Simulation summary

r²SCAN0 run on strontium pyrotantalate [Cmcm], As dopant on an O site (AsO) (site 4 of 5), on 1 of 28 sublattice sites (remark: doubtful) finished: calculated widest DOS gap near the Fermi level E_F = 2.606 eV [experimental value: undoped Sr2Ta2O7 (Cmcm): band gap 4.55 eV (powder)]
vdW-DF-cx run on Ti3SeO8 [P1] finished: calculated widest DOS gap near the Fermi level E_F = 2.609 eV, calculated energy of the lowest unoccupied state relative to the highest occupied state = 2.609 eV
HSE06 hybrid DFT run on B₆O₁₃Zn₄ [I-43m], Se dopant on an O site (SeO) (4-fold site), Se doping level: 3.85% finished: calculated widest DOS gap near the Fermi level E_F = 5.042 eV, calculated energy of the lowest unoccupied state relative to the highest occupied state = 5.042 eV [experimental value: undoped B6O13Zn4 (I-43m): band gap 5.8 eV]
DSH run on O₆ScY₃ [Cmc2₁], Al dopant on a Sc site (AlSc), on 1 of 4 sublattice sites finished: calculated widest DOS gap near the Fermi level E_F = 7.062 eV, calculated energy of the lowest unoccupied state relative to the highest occupied state = 7.062 eV
HSE12 run on Cl₂MnO₂Sn₂, S dopant on a Cl site (SCl) in a sheet, on 1 of 10 sublattice sites (remark: not the ground state; doubtful: the step to a band edge, which was taken from another method's bands, may not hold here) finished: calculated widest DOS gap near the Fermi level E_F = 2.344 eV
HSE06 hybrid DFT run on HfNiGe [F-43m] finished: calculated widest DOS gap near the Fermi level E_F = 0.725 eV, calculated energy of the lowest unoccupied state relative to the highest occupied state = 0.725 eV
HSE06 hybrid DFT run on Ag₃SSe₃Ta [R3m] finished: calculated widest DOS gap near the Fermi level E_F = 2.433 eV, calculated energy of the lowest unoccupied state relative to the highest occupied state = 2.433 eV
LAK run on YVO4 [I41/amd], Ta substituting for V, 25% Ta finished: calculated widest DOS gap near the Fermi level E_F = 3.760 eV, calculated energy of the lowest unoccupied state relative to the highest occupied state = 3.760 eV [experimental value: undoped YVO4 (zircon, I41/amd): band gap 3.8 eV (single crystal, optical absorption and reflectance)]